Calculated properties

* Zr2TeSe (P21/c), 2 + 2 superlattice: DFT (r2SCAN) density of states within about 0.4 eV of the Fermi level 0.412 states/eV per atom
* YbPdPtPb (#123), 1 + 1 superlattice: DFT (PBEsol) (remark: doubtful: two programs disagree under PBEsol) density of states within about 0.4 eV of the Fermi level 0.376 states/eV per atom
* VCr2 (#227): DFT (PBEsol) (remark: doubtful: two programs disagree under PBEsol) refractive index at 589 nm 4.540, extinction coefficient at 589 nm 4.992, refractive index at 193 nm 1.099
* cubic magnesium silicide: hybrid DFT (HSE06) volume 21.1 Å³ per atom; vs experiment: volume = 21.34 Å³/atom (diffraction)
* IrGaSi (P2/m), 1 + 1 superlattice: PET-OMAD-S (machine-learned potential) bulk modulus 169 GPa
* BaEuCu2Se2F2 (#99), 1 + 1 superlattice: hybrid DFT (HSE06) largest spin moment on one atom 6.717 μB
* Cu4TiGeSe3S3 (#8), 1 + 1 superlattice: DFT (r2SCAN) (remark: doubtful: the gap is so narrow that the bands may be inverted) hole mass (harmonic mean over directions) 1.396 m_e
* Te2As2S, free-standing 2D crystal, two layers, parallel, Te over Te: DFT-LDA computed band gap 0.67 eV
* Ta4ReWMnCr (#25), 3 + 3 superlattice: DFT (r2SCAN) (remark: doubtful: the cells may differ in a second way, such as a distortion that only some of them made, so their differences needn't come from the stated change) mean distance from Mn to its 8 nearest neighbours 2.686 Å, mean distance from Cr to its 8 nearest neighbours 2.702 Å
* VWBC (#25), 2 + 2 superlattice: r2SCAN-L density of states within about 0.4 eV of the Fermi level 0.472 states/eV per atom
* NbIrSi (#216): DFT (r2SCAN) formation energy -0.86 eV per atom
* Cs2MnCdBr6 (P-3m1), 1 + 1 superlattice: LDA+SOC largest spin moment on one atom 4.338 μB, largest orbital moment on one atom, in size 0.015 μB
* SmCoSi (#129): PBEsol+SOC magnetic moment 1.99 μB per atom
* Ti2AlO (P63/mmc): hybrid DFT (HSE06) computed band gap 0.00 eV
* LiCu4In (#216): TM density of states within about 0.4 eV of the Fermi level 0.440 states/eV per atom
* ZrTiIr (#74): PET-OMat-S (machine-learned potential) volume 17.6 Å³ per atom